First-principles data

PdAgZnIn [F-43m] by DFT-PBEsol -> volume 16 Å³/atom
MnCoPd2Ni2 [P2/m] by PBEsol+SOC -> computed band gap 0.0 eV
Sr2FeNbO6 (strontium iron niobate) [C2/m] by r2SCAN+rVV10 (remark: not the ground state) -> net magnetic moment 0.5 μB/atom
RuIr2Ge [Fm-3m] by LDA (VWN) -> net magnetic moment 0.3 μB/atom
KPF6 (potassium hexafluorophosphate) [R-3], +5.4% shear, axes [0001] and [11-20] by PET-OMat-S+D3(BJ) (machine-learned potential) -> energy relative to the unstrained cell 0.972 meV/atom, shear stress 0.444 GPa
GeBr2 (germanium(II) bromide) [P63mc] by DFT (LDA) -> computed band gap 2.1 eV
Zr2CoGe2 [C2/m], at a pressure of 20 GPa by DFT-r2SCAN -> density of states within about 0.2 eV of the Fermi level 0.496 states/eV per atom
Ti2TaMoGeSi [Pm], +3.6% shear, axes [001] and [010] by DFT-PBEsol -> computed band gap 0.0 eV
SnB2VO6 [R-3] by DFT-r2SCAN -> volume 11 Å³/atom
D024 TiPt3 [P63/mmc], (0001) in-plane biaxial strain of +2% by DFT-r2SCAN -> lattice constant a 5.667 Å, lattice constant c 8.909 Å, density 16.97 g/cm³, mean distance to the nearest neighbour 2.763 Å, shortest distance from Pt to its first shell of neighbours 2.762 Å, longest distance from Pt to its first shell of neighbours 2.839 Å; vs lab value: unstrained TiPt3 (D0_24, P63/mmc): a = 5.52, c = 9.019 Å
TiCuSi [P63/mmc] by SevenNet-0 (machine-learned potential) -> volume 13 Å³/atom
MnPt2Al [Cmmm] by PET-OMat-S (machine-learned potential) (remark: not the ground state) -> lowest optical phonon at the zone centre (negative if imaginary) 44.58 cm⁻¹
gamma-Cu3Sn, at a pressure of 16 GPa by TM -> density of states within about 0.2 eV of the Fermi level 0.192 states/eV per atom, mean Fermi velocity 12.99 10⁵ m/s
Mg3RuPd2Ge3 [P-62m] by DFT-HSE06 -> density of states within about 0.2 eV of the Fermi level 0.354 states/eV per atom
MnVPt6Ni [Fmm2] by PET-OMat-S (machine-learned potential) -> shear modulus (Hill average) 75.64 GPa, Young's modulus (Hill average) 201.0 GPa, Poisson's ratio (Hill average) 0.329, longitudinal speed of sound in a polycrystal 4.192 km/s, transverse speed of sound in a polycrystal 2.117 km/s, elastic Debye temperature 289.1 K
WIrCu [I4mm] by AM05 -> volume 14 Å³/atom
Ti3Ni4 [I4/mmm] by PET-OMat-S (machine-learned potential) -> formation energy -0.4 eV/atom
InAl2AsSb2 [Cm] by PET-OMat-S (machine-learned potential) -> elastic Debye temperature 257.4 K
ordered Al0.5Ga0.5N [P3m1] by DFT-PBEsol -> lowest optical phonon at the zone centre (negative if imaginary) 181.3 cm⁻¹, mean electronic relative permittivity 5.127, long-wavelength refractive index (mean over directions) 2.264, birefringence (extraordinary less ordinary index) 0.038; vs lab value: Al0.5Ga0.5N (alloy, P63mc): electronic permittivity = 4.4 (film, in the basal plane, infrared ellipsometry)
NbVRu4Zn2 [P4/mmm], -1% uniaxial strain along [110] by DFT-PBEsol -> volume 14 Å³/atom
Pb3HgTe4 [P4/mmm], at 4 GPa by DFT-HSE06 (remark: doubtful: the average over energy may be far from the value at the Fermi level itself, and can even change the other way) -> density of states within about 0.2 eV of the Fermi level 0.208 states/eV per atom
Pt2Al3 [P63/mmc] by r2SCAN-L -> volume 17 Å³/atom
Mg2SnS4 [Fd-3m] by MACE-MPA-0 (machine-learned potential) -> volume 22 Å³/atom
RhAuCu4 [Pmmm], (001) in-plane biaxial strain of -1.5% by DFT-r2SCAN -> volume 13 Å³/atom
AgAlSe2 [Ibam] by DFT (LDA) -> computed smallest direct gap 1.766 eV; vs lab value: AgAlSe2 (I-42d): band gap = 2.55 eV
orthorhombic SiSe2 [Ibam], +3% biaxial strain in the (001) plane by rev-vdW-DF2 -> energy relative to the unstrained cell 2.901 meV/atom, mean in-plane stress, positive in tension 0.605 GPa
MnFe2PdPt2 [P4mm], in the MnFe2PdNi2 lattice by DFT-HSE06 (remark: doubtful: it relaxed to a cell whose proportions differ from the given one's by over 8%) -> density of states within about 0.2 eV of the Fermi level 0.260 states/eV per atom, spin polarisation near the Fermi level -35.57 %, largest spin moment on one atom 4.265 μB
Li2BeSnSe4 [I-4], at a pressure of 1.5 GPa by DD-r2SCANH -> computed band gap 3.3 eV
InBPSb [P3m1] by rSCAN -> computed smallest direct gap 0.689 eV
CuFeS2 (copper iron disulfide) [I-4] by DFT-PBEsol -> lattice constant a 5.154 Å, lattice constant c 10.19 Å, density 4.505 g/cm³, mean distance to the nearest neighbour 2.207 Å, shortest distance from S to its first shell of neighbours 2.190 Å, longest distance from S to its first shell of neighbours 2.256 Å; vs lab value: CuFeS2 (chalcopyrite, I-42d): density = 4.28 g/cm³
β-Cr2N [P-31m], -0.8% uniaxial strain along [0001] by DFT-r2SCAN -> mean transverse strain 0.315 %
Os4FeGa5 [P4/mmm], (110) in-plane biaxial strain of -1.6% by r2SCAN-L -> density of states within about 0.2 eV of the Fermi level 0.766 states/eV per atom, spin polarisation near the Fermi level -17.05 %, largest spin moment on one atom 1.643 μB